Calculated properties

compound	symmetry	case	theory	remark	result	experiment
InNbP2O8	C2/m	-	DFT-r2SCAN	doubtful	me* 1.32 mₑ	-
In3Al2P5	R3m	-3% biaxial strain in the (11-20) plane, other dimensions held	DFT (LDA)	-	hole effective mass (harmonic mean over directions) 0.259 mₑ	-
IrNiSi	P4/nmm	-	DFT-HSE06	-	electronic DOS in a window of about ±0.2 eV centered on the Fermi energy 0.564 states/eV per atom	-
NaBi2TaO6	R3	R3 order with 50% unlike pairs	DFT-PBEsol	-	formation energy from the elements -1.95 eV/atom	-
BeZn2Se2Te	P3m1	-	MACE-MPA-0 (machine-learned potential)	-	elastic tensor component C44 24.14 GPa; ν_VRH 0.286; longitudinal sound velocity vl (polycrystalline) 4.457 km/s; polycrystalline transverse sound velocity 2.438 km/s; θD from elastic constants 282.8 K	-
Cu2GeO3	Cc	-	DFT-r2SCAN	doubtful: the gap is so narrow that the bands may be inverted	hole effective mass (harmonic mean over directions) 3.625 mₑ	-
CdPtF6	P-31c	on the lattice of ZnPtF6	DFT-r2SCAN	-	theoretical direct band gap 2.998 eV	-
Ag4Hf2Se5S	Pm	-	DFT-r2SCAN	-	me* 0.55 mₑ	-
ScRuCuSn	F-43m	-	DFT-r2SCAN	-	elastic tensor component C44 69.33 GPa; ν_VRH 0.370; longitudinal sound velocity vl (polycrystalline) 4.896 km/s; polycrystalline transverse sound velocity 2.224 km/s; θD from elastic constants 294.1 K	-
BeTe	F-43m	+2.4% uniaxial strain along [110]	DFT-HSE06	-	D_calc 5.014 g/cm^3; average nearest-neighbor distance ⟨dNN⟩ 2.438 Å; minimum first-shell distance around Be 2.438 Å; longest Be bond length in the first coordination shell 2.461 Å; average lateral strain -0.478 %	unstrained BeTe (zincblende, F-43m): density = 5.09 g/cm³ (calculated density)
Sr2OsBiO6	R-3	-	DFT-HSE06	doubtful: it includes the strain energy of another functional's geometry	formation energy from the elements -1.86 eV/atom	-
Fe2CoAl2Ga2	Fmmm	-	r2SCAN-L	-	electronic DOS in a window of about ±0.2 eV centered on the Fermi energy 0.398 states/eV per atom	-
hexagonal K3Bi	P63/mmc	at 2 GPa	DFT-r2SCAN	without LO-TO splitting	highest-frequency Γ mode without LO–TO splitting 151 cm⁻¹	-
NiO	Fm-3m	-	LDA (VWN)	-	degree of spin polarisation around EF -14.07 %	-
La2Sb	I4/mmm	-	DFT-r2SCAN	-	electronic DOS in a window of about ±0.2 eV centered on the Fermi energy 1.250 states/eV per atom	-
Be2Ge2P3As	C2	-	DFT-PBEsol	-	polycrystalline transverse sound velocity 4.019 km/s; θD from elastic constants 506.2 K	-
Sn2GeSi5	Imm2	-	DFT-PBEsol	-	G_VRH 43.07 GPa; aggregate Young's modulus Y (VRH) 107.5 GPa; maximum zone-centre phonon frequency ω_max of the modelled cell 435.6 cm⁻¹; ΔE relative to the Amm2 configuration 11.46 meV/atom; ν_VRH 0.247; theoretical Vickers hardness (Hv, empirical model) 6.504 GPa	-
Ca8Sn3GeP8	P1	-	DFT-r2SCAN	-	hole effective mass (harmonic mean over directions) 0.781 mₑ	-
RaAgSF	P4/nmm	+3% uniaxial strain along [001]	mBJ	-	me* 0.43 mₑ	-
Sc3GaAl2N6	Cm	-0.8% uniaxial strain along [001]	BLYP	-	me* 0.83 mₑ	-
Hf2Zr6ON	Fm-3m	+1% uniaxial strain along [110]	DFT-HSE06	-	theoretical Eg 0.00 eV	-
La2SbO2	I4/mmm	-	DFT-PBEsol	-	electronic DOS in a window of about ±0.2 eV centered on the Fermi energy 0.170 states/eV per atom	-
TiNiPt2AlGa	Pmm2	Pmm2 order with 50% unlike pairs	optPBE-vdW	-	electronic DOS in a window of about ±0.4 eV centered on the Fermi energy 0.668 states/eV per atom	-
Bi2YInO6	Pc	+2.4% biaxial strain in the (001) plane	DFT-PBEsol	-	me* 0.68 mₑ	-
AgAlSnO4	I-4	-	MACE-MPA-0 (machine-learned potential)	-	lowest optical phonon frequency at Γ (imaginary shown as negative) 36.90 cm⁻¹	-
AlSe	P63mc	on the lattice of GaSe	GW (G0W0@r2SCAN)	-	theoretical direct band gap 3.255 eV	-
InB3N4	Amm2	+1.5% biaxial strain in the (010) plane	DFT-HSE06	-	longest N bond length in the first coordination shell 1.506 Å; out-of-plane strain normal to (010) -1.435 %	-
NpCuPO	P4/nmm	+1.6% uniaxial strain along [001]	PET-OMat-S (machine-learned potential)	-	cell volume per atom 14.6 A^3/atom	unstrained NpCuPO (P4/nmm): volume = 14.57 Å³/atom (100 K, diffraction)
Hf2TiSiC4	P3m1	P3m1 order with 20% unlike pairs	PET-OMat-S (machine-learned potential)	-	cell volume per atom 14.0 A^3/atom	-
In3AlSb2As2	P3m1	-	PET-MAD-S 1.6 (machine-learned potential)	-	lowest optical phonon frequency at Γ (imaginary shown as negative) 32.72 cm⁻¹	-
SrMgAg2Au3	C2	-	DFT-PBEsol	-	theoretical Eg 0.00 eV	-
MnIr2Al3	P4/mmm	-2.4% biaxial strain in the (110) plane	PBEsol+DMFT	-	largest screened d-shell local moment in the paramagnetic phase 1.489 Bohr magnetons; instantaneous d-shell moment (maximum over sites) 2.281 Bohr magnetons; quasi-particle mass in units of the bare band mass 2.755	-